crystal  space group  system  lab value  theory  calculated widest band gap in the vicinity of the Fermi level [eV]  calculated electronic gap between occupied and empty levels [eV]
Ga3Al2N5  I-4m2  Zn substituting for Al, 25% Zn  Al0.4Ga0.6N (alloy, wurtzite, P63mc): band gap 4.22 eV (film, 295 K, optical transmission)  DFT-LDA  2.474  0.000
SnSiO4  P-421m  -  -  HSE06 hybrid DFT  3.857  3.857
wurtzite AlN  P63mc  neutral O interstitial, 36-atom cell  undoped AlN (P63mc): band gap 6.0 eV (direct)  HSE06@PBE  5.381  5.381
Cs4Au6S5  P31m, #157  -  -  HSE06@PBE  3.119  3.119